Calculations on a neutral vacancy on the Mg sublattice in a sheet of CaMg2I6 (27-atom host supercell, chemical potentials taken from the elemental phases) with DFT (PBE) (remark: doubtful: it includes the strain energy of another functional's geometry) yield a ΔE_f of 4.86 eV.
Calculations on the (11-20) surface of In2AlP2As (P3m1) (4.2 Å film) with PBE0@PBE yield a conduction band minimum below the vacuum level of 3.02 eV.
Calculations on Ga substituting for Cd in CdO (F-43m) (1 in 16) with DFT (r2SCAN) yield a unit-cell edge length a of 5.057 Å, an average nearest-neighbor distance at the 4-coordinate dopant site of 1.882 Å and a ΔV/V (per-atom volumes) of -2.147 %.
With hybrid DFT (HSE06), we obtain for a Sb4SeTe5(010) slab (C2/m) (slab thickness = 6.3 Å) (remark: doubtful: the step to a band edge, which was taken from another method's bands, may not hold here) a computed band-gap energy of 0.17 eV.
With MACE-MPA-0 (machine-learned potential), we obtain for an omega-Ti(10-10) slab (slab thickness = 18.5 Å) an E_surf of 2.28 J/m^2. As measured, Ti (phase not stated) has a mean surface energy of 1.7 J/m² (high temperature, printed temperature unit doubtful).
With PBE+D3(BJ), we obtain for a sheet of α-MgCl2 (R-3m) (2 layers) a cleaving energy of 0.21 J/m^2.
With DFT (r2SCAN), we obtain for the (110) surface of NiCuO4 (Imma) (4.0 Å film) (remark: doubtful) a density of states within about 0.2 eV of the Fermi energy of 0.364 states/eV per atom and an electron spin polarization in an energy window around E_F of -99.81 %.
With DFT (PBE), we obtain for Te substituting for As in Al2AsSb (P-4m2) (1 in 8) a ΔE_sub of 0.98 eV.
Calculations on a Ga3P2As(010) slab (Cm) (slab thickness = 5.8 Å) with PBE0@PBE yield a computed band-gap energy of 1.63 eV.
With DFT (PBEsol), we obtain for a RuCo2(0001) slab (P-3m1) (slab thickness = 6.1 Å) (remark: not the ground state) an electron spin polarization in an energy window around E_F of -24.61 % and a maximum local spin moment of 1.226 μ_B.
Calculations on a neutral O interstitial in MgGeO3 (R32) (40-atom cell) with HSE06@PBE yield a computed width of the largest electronic gap close to E_F of 4.780 eV and a computed E_LUMO − E_HOMO of 4.780 eV. When undoped MgGeO3 (Pbca) is measured, the optical gap is 5.68 eV (polycrystal, 295 K, diffuse reflectance).
Calculations on a 2D slab of Bi2Sb2Se3Te3 (Cm) (number of layers: 1) with DFT-LDA (remark: doubtful) yield an IP of 5.56 eV.